First-principles data

monoclinic Pd2PtNiSi4 (space group Pm, #6)
functional: SevenNet-0 (machine-learned potential)
lowest zone-center optical phonon frequency (negative if imaginary): 63.95 cm⁻¹

trigonal Ga5AlAs6 (space group P3m1, #156)
functional: PBE+D3(BJ)
remark: doubtful: the gap is so narrow that the bands may be inverted
electron effective mass: 0.02 m0

VPS4, sheet
functional: DFT-LDA
average nearest-neighbor distance ⟨d_NN⟩: 2.097 Å
vertical height h between the lowest and highest atoms: 3.634 Å
a: 6.591 Å
lattice constant b: 11.04 Å
⟨d_NN⟩ (V site, 6-fold coordination): 2.365 Å

BiSbTe3, two-dimensional crystal, in-plane strain: -0.75%, biaxial
functional: GGA-PBEsol
ionization potential (IP): 5.10 eV

AlB3N2As2 (space group R3m)
functional: SCAN
remark: doubtful: it includes the strain energy of another functional's geometry
E_form: -0.36 eV per atom

orthorhombic HfNbVTiO8 (space group Pmmm, #47)
functional: GGA-PBE
total magnetic moment per atom: 0.15 μB/atom

CsCdF2I (space group Pmmm)
functional: PBE+D3(BJ)
electron effective mass: 0.36 m0

tetragonal YAl4N5 (space group I4/mmm, #139)
functional: GGA-PBEsol
computed lowest direct band-gap energy E_dir: 0.570 eV

wurtzite aluminum arsenide
functional: HSE
computed bandgap energy: 2.43 eV
measured: AlAs (phase not stated): band gap = 2.24 eV (4.2 K)

InGa3S4 (space group P3m1)
functional: HSE06@PBE
computed lowest direct band-gap energy E_dir: 2.056 eV

rock-salt lithium hydride
functional: DFT-LDA
remark: without LO-TO splitting
highest Γ-point phonon frequency: 656 cm⁻¹
measured: highest zone-centre phonon = 592 cm⁻¹ (zone-centre TO phonon)

ilmenite magnesium metastannate, at 5 GPa
functional: GGA-PBEsol
volume per atom: 11.0 Å3/atom